First-principles data

Task: estimate the r2SCAN meta-GGA result for the trigonal BaSr2MgSi2O8(10-10) surface (space group P-3m1).
Answer: specific surface energy 1.20 J/m^2

Q: What does r2SCAN+rVV10 give for SbPS4 (space group P-1)?
A: The enthalpy of formation is -0.32 eV per atom.

Q: What does r2SCAN+rVV10 give for PH4Br (space group P4/nmm)?
A: The calculated density is 2.50 g/cm³, the energy relative to the most stable decomposition products is -123 meV per atom and the cohesive energy of the solid is 2.62 eV per atom.
As measured, it has a density of 2.38 g/cm³.

Task: estimate the r2SCAN meta-GGA result for orthorhombic FeGaO3 (space group Pna21).
Answer: magnetic moment per atom 0.00 μB/atom
In the lab, it shows a saturation moment per atom of 0.09 μB (orthorhombic Pc2_1n, ceramic, 5 K, vibrating sample magnetometry).